Task: estimate the r2SCAN result for Mg10Zn3Ga3 (P-62m).
Answer: density of states N(E) averaged over approximately EF ± 0.4 eV 0.338 states/eV per atom

Task: estimate the CAM-B3LYP result for neutral Li at an interstitial site in HfVBr6 (P-31m) (24 atoms/cell).
Answer: calculated widest DOS gap near the Fermi level EF 2.937 eV, total spin moment per cell 8 μ_B and highest spin magnetic moment among all atomic sites 2.552 μ_B

Q: What does r2SCAN give for BaPtSn3 (I4mm)?
A: The cell parameter a is 4.930 Å and the lattice parameter c is 11.17 Å.
Experiment gives it a = 4.85 Å (single crystal, single-crystal X-ray diffraction).

Task: estimate the HISS result for the (11-20) surface of KLiPdCl6 (P312) (6.3 Å film) (remark: doubtful: it includes the strain energy of another functional's geometry).
Answer: surface energy σ 0.14 J m⁻²

Task: estimate the mBEEF result for a slab cut parallel to the (001) plane of BiAlO3 (thickness t ≈ 10 Å (ordered-cell indices), La substitution at the outermost Bi sites).
Answer: conduction band minimum below the vacuum level 2.36 eV

Q: What does PET-MAD-S 1.6 (machine-learned potential) give for a neutral Cu vacancy (site 1 of 2) in AuCu6In (P-6m2) (24-atom cell, from the pure elements)?
A: The ΔEf is 0.65 eV.

Task: estimate the PBEsol result for a (100) slab of orthorhombic CaSnO3 (t_film = 5.7 Å).
Answer: surface energy σ 1.20 J m⁻²

Task: estimate the PBEsol result for In10AlGaP12 (Cm).
Answer: cell volume per atom 24.5 Å^3/atom

Task: estimate the r2SCAN+SOC result for a Sc-for-Nb substitution in NbMo7 (R-3m) (sublattice concentration 1/4).
Answer: density of states N(E) averaged over approximately EF ± 0.4 eV 0.498 states/eV per atom

Q: What does r2SCAN give for a (010) slab of Au6Ag5Sn (C2/m) (t_film = 13.1 Å)?
A: The surface energy σ is 0.99 J m⁻².

Task: estimate the PBEsol result for a Ge-for-In substitution (next to 2 N) in In4N3As (Pmm2) (sublattice concentration 1/16).
Answer: density of states N(E) averaged over approximately EF ± 0.4 eV 0.093 states/eV per atom

Q: What does r2SCAN give for Mg2YAu (Cmcm)?
A: The calculated band gap is 0.00 eV.

Q: What does r2SCAN give for a neutral Pt vacancy in EuPtSi (P213) (24-atom cell)?
A: The density of states N(E) averaged over approximately EF ± 0.4 eV is 2.162 states/eV per atom, the spin polarization around the Fermi energy is 87.74 %, the total spin moment per cell is 55.76 μ_B and the highest spin magnetic moment among all atomic sites is 6.860 μ_B.

Q: What does r2SCAN+D3(BJ)-ATM+SOC give for a Sn-for-Al substitution (site 3 of 3) in In2Al5Sb7 (I-4m2) (sublattice concentration 1/10) (remark: doubtful: it includes the strain energy of another functional's geometry)?
A: The substitutional energy is 1.26 eV.

Task: estimate the r2SCAN result for a neutral Sb vacancy defect (site 2 of 3) in InAl3PSb3 (Pmm2) (pure-element reservoirs, 32-atom supercell) (remark: doubtful: the cell, or its vacuum, may be too small for this result).
Answer: ΔEf 2.41 eV

Task: estimate the PBEsol result for a (110) slab of YSc4 (I4/mmm) (t_film = 9.3 Å).
Answer: density of states N(E) averaged over approximately EF ± 0.2 eV 2.462 states/eV per atom

Q: What does r2SCAN give for the (11-20) surface of Au2SbTe (R-3m) (6.1 Å film)?
A: The surface energy σ is 0.48 J m⁻².

Q: What does HISS give for a Ta-for-W substitution in C14 Be2W (sublattice concentration 1/12)?
A: The density of states N(E) averaged over approximately EF ± 0.4 eV is 0.178 states/eV per atom.

Q: What does PBEsol give for a (11-20) slab of Sr3SSe2 (P-3m1) (t_film = 4.3 Å)?
A: The conduction band minimum below the vacuum level is 2.08 eV.

Task: estimate the TASK result for a neutral Te vacancy defect (site 2 of 3) in WMo2Te6 (P-6m2) (36 atoms/cell).
Answer: calculated widest DOS gap near the Fermi level EF 0.246 eV and calculated energy gap between occupied and unoccupied states 0.246 eV

Task: estimate the MACE-MPA-0 (machine-learned potential) result for ordered Ga0.5Al0.5P (R-3m).
Answer: cell volume per atom 20.9 Å^3/atom

Q: What does BLYP give for an In-for-Al substitution in LaPd2Al3 (P6/mmm) (16.7% In doping)?
A: The density of states N(E) averaged over approximately EF ± 0.4 eV is 0.472 states/eV per atom.

Task: estimate the HSE06 result for a (11-20) slab of Hf2ZrTiN4 (R-3m) (t_film = 6.3 Å) (remark: doubtful).
Answer: density of states N(E) averaged over approximately EF ± 0.2 eV 0.395 states/eV per atom

Q: What does r2SCAN give for the (001) surface of MnFeB3 (Cmcm) (8.8 Å film)?
A: The work function Φ is 5.18 eV.